First-principles data

We ran PET-MAD-S 1.6 (machine-learned potential) on Pd in Fm-3m and found that its volume is 14.9 Å³ per atom. In experiments on it, the volume is 14.75 Å³/atom (diffraction).
When Cd substituting for Ni in perovskite KNiF3 in Pm-3m (1 in 6) is calculated with PBEsol, the lattice constant a is 4.036 Å, the mean distance from the doped site to its 6 nearest neighbours is 2.195 Å and the change in volume per atom is 4.610 %.
We ran PBE on silicon-site bismuth in YCo4Si in P-6m2 (25% Bi-doped) and found that its lattice constant a is 5.120 Å, its lattice constant c is 3.796 Å, its mean distance from the doped site to its 6 nearest neighbours is 2.582 Å and its change in volume per atom is 4.637 %.
We ran r2SCAN+D4 on F substituting for O (site 1 of 2) in Mg2SiO4 in P-3m1 (1 in 24) and found that its net spin moment of the cell is 1 μB and its largest spin moment on one atom is 0.123 μB.
We ran PBE on La2Sb in I4/mmm and found that its density of states within about 0.2 eV of the Fermi level is 1.324 states/eV per atom.
We ran PBEsol on the (0001) facet of CaMg2Sb2 in P-3m1 (14.9 Å thick) and found that its calculated band gap is 1.11 eV.
We ran PBEsol on a neutral germanium vacancy defect (site 2 of 3) in Si2CGe in Cm (36-atom host supercell) and found that its density of states within about 0.4 eV of the Fermi level is 0.173 states/eV per atom.
When ZrHf2TaNbN5 in Imm2 is calculated with PBE, the density of states within about 0.4 eV of the Fermi level is 0.382 states/eV per atom.